Computed values

DFT (PBE) predicts that InCuO (Aem2) (-3% uniaxial strain along [100]) has a computed band gap of 0.00 eV.
PET-OMAD-S (machine-learned potential) predicts that AuSn8Sb (C222) (+2.25% biaxial strain in the (001) plane) has a volume of 27.0 Å³ per atom.
DFT (PBE) predicts that ordered Ba0.5Sr0.5Bi3 (P4/mmm) (-1% uniaxial strain along [100]) has a volume of 34.4 Å³ per atom.
DFT (PBEsol) predicts that YIn2N3 (P-3m1) (remark: doubtful) has a hole mass (harmonic mean over directions) of 0.647 m_e.
MACE-MPA-0+D3(BJ) (machine-learned potential) gives Hf3Zr3Ti2O16 (C2) an energy of formation of -3.56 eV per atom.
SevenNet-0 (machine-learned potential) gives ZrVCl6 (Fm-3m) (remark: not the ground state) a lowest optical phonon at the zone centre (negative if imaginary) of -45.73 cm⁻¹.
DFT (PBEsol) predicts that B2 TiAl (Pm-3m) has a density of states within about 0.2 eV of the Fermi level of 1.164 states/eV per atom, a mean Fermi velocity of 2.723 10⁵ m/s and an energy relative to the P-6m2 structure of -15.54 meV/atom.
bond-order (force field) gives Cd2TeSe (P-4m2) (-1.5% biaxial strain in the (001) plane) (remark: without LO-TO splitting) a top optical phonon of 222 cm⁻¹.
revPBE gives In3B3N5As (P3m1) a density of states within about 0.4 eV of the Fermi level of 0.170 states/eV per atom.
DFT (r2SCAN) predicts that Cs2RbTaSe8 (I-42m) has an energy of formation of -0.88 eV per atom.
PBE+D3(BJ) predicts that α-SnO (P4/nmm) has a volume of 17.3 Å³ per atom. In the lab, it shows a volume of 17.48 Å³/atom (diffraction).
DFT (LDA) predicts that AuIn (Cmmm) (at 6 GPa) has a volume of 18.5 Å³ per atom.
PET-MAD-S 1.6 (machine-learned potential) predicts that Pb2HfNbO6 (R3m) (at 9 GPa) has a volume of 13.1 Å³ per atom.
DFT (LDA) gives ordered Sc0.125Al0.875N (Cm) (remark: doubtful) a hole mass (harmonic mean over directions) of 0.799 m_e.
DFT (PBEsol) gives LuTaO4 (Pnc2) a bulk modulus of 133 GPa.
DFT (LDA) predicts that Cr2CN (R-3m) (spins ferromagnetic) has a volume of 8.1 Å³ per atom.
SevenNet-l3i5 (machine-learned potential) gives Pd3Ni3GeSi2 (P-6) (at 4 GPa) a volume of 12.8 Å³ per atom.
rSCAN predicts that MgTi4O8 (R-3m) has a density of states within about 0.4 eV of the Fermi level of 0.330 states/eV per atom.
DFT (LDA) predicts that wurtzite AlN (P63mc) (-0.8% uniaxial strain along [0001]) has a lowest optical phonon at the zone centre (negative if imaginary) of 241.3 cm⁻¹.
SCAN predicts that beta-Lu2Si2O7 (+2% biaxial strain in the (001) plane) has a computed smallest direct gap of 5.046 eV. As measured, unstrained Lu2Si2O7 (C2/m) has an optical gap of 7.15 eV (10 K, exciton peak in synchrotron VUV luminescence excitation).
PET-OMat-S (machine-learned potential) predicts that RuCoNiAl6 (P-3m1) (-1% biaxial strain in the (0001) plane) has a volume of 15.6 Å³ per atom.
DFT (PBE) predicts that FeNiSbBr (P3m1) has a density of states within about 0.2 eV of the Fermi level of 1.266 states/eV per atom, a mean Fermi velocity of 1.771 10⁵ m/s, a spin polarisation near the Fermi level of -64.89 % and a largest spin moment on one atom of 2.110 μB.
DFT (PBE) gives Pb2HfSnO6 (I4/m) (at 8 GPa) a computed smallest direct gap of 2.414 eV.
DFT (PBE) gives RhPt2Pd2Au3 (P2/m) (-3% biaxial strain in the (001) plane) a volume of 15.7 Å³ per atom.
DFT (PBE) predicts that MgCo6Ge3Si3 (P-6m2) (-1.2% biaxial strain in the (0001) plane) has a density of states within about 0.4 eV of the Fermi level of 0.539 states/eV per atom, an energy relative to the unstrained cell of 4.533 meV/atom and a mean in-plane stress, positive in tension of -4.582 GPa.
DFT (PBEsol) gives MgCdTi4O8 (F-43m) a net moment of 0.13 μB per atom.
DFT (PBEsol) gives rutile MgF2 (P42/mnm) (-3% uniaxial strain along [100]) (remark: without LO-TO splitting) a top optical phonon of 513 cm⁻¹. Measurements on unstrained MgF2 (P42/mnm) find a highest zone-centre phonon of 515 cm⁻¹ (polarized Raman scattering at room temperature).
PET-OMat-S (machine-learned potential) predicts that ordered SnS0.5Se0.5 (P4/mmm) has an energy relative to the Pmm2 structure of 3.95 meV/atom.
GFN1-xTB (tight binding) predicts that a two-dimensional crystal of NbWS4 (+4% biaxial strain in its plane) has a density of states within about 0.2 eV of the Fermi level of 0.939 states/eV per atom, an energy relative to the unstrained cell of 28.93 meV/atom and a mean in-plane stress, positive in tension of 3.375 N/m.
PET-OMAD-S (machine-learned potential) gives ordered Si0.5Sn0.5 (P6_3/mmc) (remark: without LO-TO splitting) a top optical phonon of 434 cm⁻¹.
DFT (r2SCAN) predicts that rock-salt MgO has an energy of formation of -2.97 eV per atom. When it is measured, the formation enthalpy is -3.118 eV/atom.
DFT (r2SCAN) predicts that Mg2InVO6 (Cc) (+3% biaxial strain in the (001) plane, other dimensions held) has an energy relative to the unstrained cell of 16.37 meV/atom and a mean in-plane stress, positive in tension of 7.323 GPa.